[CHGNet 0.3.0 (machine-learned potential)] YRhIn2 (Cmcm, no. 63) (remark: without LO-TO splitting): top zone-centre optical mode = 124 1/cm
[r²SCAN] ZrPtGa (P63/mmc, no. 194), +0.75% [11-20] uniaxial strain (remark: without LO-TO splitting): top zone-centre optical mode = 254 1/cm
[GGA-PBEsol] CaMgPH (R-3m) (remark: without LO-TO splitting): top zone-centre optical mode = 1125 1/cm
[PET-OMat-S (machine-learned potential)] Lu3YO (Pm-3m), at 0.5 GPa (remark: without LO-TO splitting): top zone-centre optical mode = 234 1/cm
[r²SCAN] Y2In3Ga3N8 (P3m1, no. 156) (remark: without LO-TO splitting): top zone-centre optical mode = 720 1/cm
[HISS] Pd2PtSn (P4/mmm, no. 123), (001)-plane biaxial strain: -3% (remark: without LO-TO splitting): top zone-centre optical mode = 229 1/cm
[BEEF-vdW] MgTl2S4 (R-3m, no. 166) (remark: without LO-TO splitting): top zone-centre optical mode = 335 1/cm
[GGA-PBEsol] TiZnAl (P-6m2, no. 187), same cell size and shape as TiZnGa (remark: without LO-TO splitting): top zone-centre optical mode = 379 1/cm
[GGA-PBEsol] SrCaSn (F-43m, no. 216) (remark: without LO-TO splitting): top zone-centre optical mode = 147 1/cm
[r²SCAN] Ta5Pt (Cmmm, no. 65) (remark: without LO-TO splitting): top zone-centre optical mode = 186 1/cm
[HSE] Hf2GaBi3 (P-4m2), at 3 GPa (remark: without LO-TO splitting): top zone-centre optical mode = 183 1/cm
[PET-OMAD-S (machine-learned potential)] NbW3 (Immm, no. 71), at p = 8 GPa (remark: without LO-TO splitting): top zone-centre optical mode = 264 1/cm
[GGA-PBEsol] double perovskite NaLa2TaO6, sheared by +0.75% between the [010] and [100] axes (remark: without LO-TO splitting): top zone-centre optical mode = 725 1/cm
[GGA-PBEsol] Sb3GaS4Te2 (Cm, no. 8) (remark: without LO-TO splitting): top zone-centre optical mode = 352 1/cm
[SOGGA] WPt2Ni (Pmmm, no. 47) (remark: without LO-TO splitting): top zone-centre optical mode = 224 1/cm
[rVV10] SnCdTe2 (P3m1, no. 156) (remark: without LO-TO splitting): top zone-centre optical mode = 161 1/cm
[PET-OMAD-S (machine-learned potential)] famatinite-type In3GaAs4 (remark: without LO-TO splitting): top zone-centre optical mode = 237 1/cm
[GGA-PBEsol] BaSrSe2O6 (R-3), +1% uniaxial strain along [1-100] (remark: without LO-TO splitting): top zone-centre optical mode = 767 1/cm
[r²SCAN] Ga6AlN7 (I-4m2, no. 119) (remark: without LO-TO splitting): top zone-centre optical mode = 791 1/cm
[GGA-PBEsol] silver aluminium selenide (AgAlSe2) (P3m1, no. 156), under uniaxial strain of +1.5% in the [1-100] direction, other dimensions fixed (remark: without LO-TO splitting): top zone-centre optical mode = 354 1/cm
[r²SCAN] Zr4NiCo (I422, no. 97) (remark: without LO-TO splitting): top zone-centre optical mode = 200 1/cm
[HSE] In2Ga2AsSbP2 (Pm, no. 6), at p = 1 GPa (remark: without LO-TO splitting): top zone-centre optical mode = 366 1/cm
[LDA+U] osmium tetraphosphide (OsP4) (C2221, no. 20) (remark: without LO-TO splitting): top zone-centre optical mode = 539 1/cm
[GGA-PBEsol] In5GaP5As (P3m1, no. 156) (remark: without LO-TO splitting): top zone-centre optical mode = 355 1/cm
[GGA-PBEsol] Mn2Bi (P4/nmm, no. 129) (remark: not the ground state; without LO-TO splitting): top zone-centre optical mode = 229 1/cm
[PET-MAD-S 1.6 (machine-learned potential)] In5PAs2Sb2 (Imm2, no. 44), sheared by +2.4% between the [100] and [001] axes (remark: without LO-TO splitting): top zone-centre optical mode = 304 1/cm
[vdW-DF-cx] 3R-molybdenum disulphide, at p = 2 GPa (remark: without LO-TO splitting): top zone-centre optical mode = 466 1/cm; vs experimental value: MoS2 (P63/mmc) at ambient pressure: highest zone-centre phonon = 470 cm⁻¹ (300 K, infrared reflectivity)
[r²SCAN] K4GaI5 (I4, no. 79) (remark: without LO-TO splitting): top zone-centre optical mode = 116 1/cm
[r²SCAN] BaSi6N8O (Imm2, no. 44), (001)-plane biaxial strain: -1.2% (remark: without LO-TO splitting): top zone-centre optical mode = 1190 1/cm
[r²SCAN] Co4Ni2AlIn5 (I4/mmm, no. 139) (remark: without LO-TO splitting): top zone-centre optical mode = 288 1/cm
[r2SCAN+D3(BJ)] boron monoselenide (BSe) (R-3m, no. 166), (0001)-plane biaxial strain: -0.8% (remark: without LO-TO splitting): top zone-centre optical mode = 1046 1/cm
[GGA-PBEsol] InAl3P2SbAs (Amm2, no. 38), at p = 1.5 GPa (remark: without LO-TO splitting): top zone-centre optical mode = 402 1/cm